Simulation summary

We ran PBEsol on MgZn₂O₃ [P3m1, No. 156] (under biaxial strain of -3% in the (0001) plane) and found that its perpendicular strain ε_⊥ along the (0001) normal is 3.010 %.
We ran rev-vdW-DF2 on GeBi₃SbTe₇ [P3m1, No. 156] and found that its formation enthalpy is -0.2 eV/atom.
We ran PBEsol on Ba₄AlGa₃Si₄H₄ [P3m1, No. 156] and found that its calculated E_g^dir is 0.964 eV.
We ran PBEsol on Cd₂GaTaBi₄ [Pmm2, No. 25] and found that its volumetric mass density is 7.901 g/cm3, its average nearest-neighbor distance is 2.757 angstrom, its lattice constant a is 4.508 angstrom, its b is 9.238 angstrom, its cell length c is 6.617 angstrom and its average distance from the Bi site to its 4 nearest neighbors is 2.821 angstrom.
We ran PBE on LaBiAl₂O₆ [P4/mmm, No. 123] and found that its calculated band-gap energy is 2.9 eV.
We ran PBEsol on rutile NbO₂ [P4₂/mnm, No. 136] and found that its V/N is 12 Å3/atom. When NbO2 (I41/a) is measured, the volume is 11.71 Å³/atom (diffraction).
When IrAgCu₂ [P2/m, No. 10] is calculated with PET-OMat-S (machine-learned potential), the bulk modulus K is 166 GPa.
When Zr₄TaNbMo₂N₈ [Fmm2, No. 42] is calculated with PBEsol, the V/N is 11 Å3/atom.
When CdZnSSe [P3m1, No. 156] (under biaxial strain of -1% in the (0001) plane) is calculated with Stillinger-Weber (force field), the V/N is 23 Å3/atom.
When HfTi₂Si₃ [Cmmm, No. 65] is calculated with PET-OMat-S (machine-learned potential), the lowest zone-center optical phonon frequency (negative if imaginary) is -48.54 cm^-1.
When GeSiO₄ [P2, No. 3] (uniaxial [001] strain of -1%) is calculated with PBEsol, the V/N is 13 Å3/atom.
We ran revTPSS on SnHfO₄ [I4₁/a, No. 88] and found that its effective mass of electrons is 0.36 mₑ.
When antifluorite Mg₂Sn [Fm3̄m, No. 225] (lattice fixed to that of Mg₂Pb) is calculated with AM05 (remark: doubtful), the D(E) averaged from about 0.2 eV below to about 0.2 eV above E_F is 0.103 states/eV per atom.
We ran PBE on LaAlO₃ [P3m1, No. 156] and found that its V/N is 14 Å3/atom. In experiments on LaAlO3 (Pm-3m), the volume is 11.11 Å³/atom (diffraction).
When Pb₂BiVO₆ [P4/mmm, No. 123] is calculated with r2SCAN (remark: not the ground state), the electronic density of states at the Fermi level N(E_F) is 0.056 states/eV per atom, the degree of spin polarisation around E_F is 19.57 % and the maximum local spin moment is 0.776 μ_B.
We ran r2SCAN on TiNbO4 [Cmmm] (-0.75% uniaxial strain along [100]) and found that its V/N is 11 Å3/atom.